Q: What does r²SCAN give for Ba2CaTaS6 [C2/m]?
A: The near-Fermi-level density of states (DOS, window half-width ≈ 0.2 eV) is 0.829 states/eV per atom.

Task: estimate the PBEsol result for Mo2CuCo5 [Amm2].
Answer: near-Fermi-level density of states (DOS, window half-width ≈ 0.2 eV) 0.800 states/eV per atom

Q: What does HSE06 give for Zr6RuRh [I4/mmm] (-3.6% biaxial strain in the (001) plane, other dimensions held)?
A: The near-Fermi-level density of states (DOS, window half-width ≈ 0.2 eV) is 0.575 states/eV per atom, the strain energy E_s is 53.23 meV/atom and the average in-plane stress (σ_xx + σ_yy)/2 (tensile > 0) is -12.77 GPa.

Task: estimate the HSE06 result for TiV2N [P4/nmm, #129].
Answer: near-Fermi-level density of states (DOS, window half-width ≈ 0.2 eV) 0.547 states/eV per atom

Task: estimate the r2SCAN+D3(BJ)-ATM result for Hf8Pt [I4/mmm, #139].
Answer: near-Fermi-level density of states (DOS, window half-width ≈ 0.2 eV) 1.339 states/eV per atom

Q: What does r²SCAN give for Lu3ScGe4 [Cm, #8] (under biaxial strain of -1% in the (010) plane) (remark: doubtful: the average over energy may be far from the value at the Fermi level itself, and can even change the other way)?
A: The near-Fermi-level density of states (DOS, window half-width ≈ 0.2 eV) is 0.419 states/eV per atom.

Q: What does r²SCAN give for AuPbBi [P3m1, #156] (under biaxial strain of -1% in the (0001) plane)?
A: The near-Fermi-level density of states (DOS, window half-width ≈ 0.2 eV) is 0.438 states/eV per atom, the average Fermi velocity is 9.226 10⁵ m/s and the average in-plane stress (σ_xx + σ_yy)/2 (tensile > 0) is -0.436 GPa.

Task: estimate the r2SCAN+D3(BJ) result for mercury(II) sulfide [P6_3/mmc, #194].
Answer: near-Fermi-level density of states (DOS, window half-width ≈ 0.2 eV) 0.222 states/eV per atom, average Fermi velocity 3.933 10⁵ m/s and E − E(P3221) 236.4 meV/atom

Q: What does PBEsol give for copper chromium disulfide [R3m, #160]?
A: The near-Fermi-level density of states (DOS, window half-width ≈ 0.2 eV) is 0.476 states/eV per atom, the average Fermi velocity is 3.373 10⁵ m/s, the spin polarisation of the electronic states near the Fermi level is 90.84 % and the maximum site-projected spin moment is 2.897 Bohr magnetons.
In experiments on it, the ordered moment is 2.37 μB (for Cr, by neutron diffraction).

Q: What does r2SCAN+rVV10 give for iron triiodide [P6_3/mcm, #193] (cell parameters taken from RuI3) (remark: doubtful)?
A: The near-Fermi-level density of states (DOS, window half-width ≈ 0.2 eV) is 0.584 states/eV per atom.

Task: estimate the optB88-vdW result for Y3Ru2In [P4/mmm].
Answer: near-Fermi-level density of states (DOS, window half-width ≈ 0.2 eV) 0.546 states/eV per atom

Task: estimate the r²SCAN result for Cu2Sb-type MnAlGe [P4/nmm] (+1% uniaxial strain along [100]).
Answer: near-Fermi-level density of states (DOS, window half-width ≈ 0.2 eV) 0.334 states/eV per atom, spin polarisation of the electronic states near the Fermi level 45.23 % and maximum site-projected spin moment 2.601 Bohr magnetons
Measurements on unstrained MnAlGe (P4/nmm) find an ordered moment of 1.4 μB (powder, for Mn, neutron diffraction).